DFT (LDA) run on Si₃N₄ (space group No. 227), using the Ge₃N₄ cell parameters finished: calculated minimum vertical band gap = 2.736 eV [experimental value: unstrained Si3N4 (c (cubic), Fd-3m): band gap 4.8 eV]
HSE06@PBE run on ordered Al₀.₇₅Ga₀.₂₅P (space group No. 215), uniaxially strained by -1.5% along [001] finished: calculated minimum vertical band gap = 2.163 eV
hybrid DFT (HSE06) run on Sc₂GeHfO₆ (space group No. 148), P = 3 GPa finished: calculated minimum vertical band gap = 3.941 eV
HSE06@PBE run on AgBiS₂ (space group No. 166), uniaxially strained by +1.2% along [112̄0] finished: calculated minimum vertical band gap = 1.658 eV
HSE06@PBE run on Ga₃B₃N₅As (space group No. 8), uniaxially strained by +0.8% along [100] finished: calculated minimum vertical band gap = 1.468 eV
DFT-PBE run on rhombohedral GeTe finished: calculated minimum vertical band gap = 0.755 eV
PBE0@PBE run on LiNaO (space group No. 129), under biaxial strain of -2.4% in the (001) plane, other dimensions fixed finished: calculated minimum vertical band gap = 6.078 eV
DFT-PBEsol run on AgBiCr₂O₈ (space group No. 82), +5.4% shear deformation between [100] and [001] finished: calculated minimum vertical band gap = 1.279 eV
HSE06@PBE run on Ba₂YTaO₆ (space group No. 123), uniaxially strained by -1% along [110] finished: calculated minimum vertical band gap = 4.321 eV [experimental value: unstrained Ba2YTaO6 (Fm-3m): band gap 4.6 eV (powder, diffuse reflectance)]
DFT-PBEsol run on TaNb₂VO₁₀ (space group No. 99) finished: calculated minimum vertical band gap = 0.185 eV
hybrid DFT (HSE06) run on MgSnO3 (space group R3c), at 5 GPa finished: calculated minimum vertical band gap = 4.500 eV
hybrid DFT (HSE06) run on 1T-HfS2 (space group P-3m1) finished: calculated minimum vertical band gap = 2.703 eV
DFT-PBEsol run on ordered W₀.₇₅Mo₀.₂₅Te₂, 2D sheet finished: calculated minimum vertical band gap = 1.187 eV
DFT (LDA) run on GaAl₂N₃ (space group No. 186) finished: calculated minimum vertical band gap = 3.394 eV [experimental value: GaAl2N3 (alloy, P63mc): band gap 4.87 eV (film, optical transmittance and reflectance)]
DFT-PBEsol run on Na₃Sb (space group No. 194), using the Na₃As cell parameters finished: calculated minimum vertical band gap = 0.834 eV [experimental value: Na3Sb (hexagonal, Na3As type, P63/mmc): band gap 1.1 eV (n-type)]
HSE06@PBE run on InSbSe₃ (space group No. 160) finished: calculated minimum vertical band gap = 0.644 eV [experimental value: InSbSe3 (Pnma): band gap 0.92 eV (optical measurement)]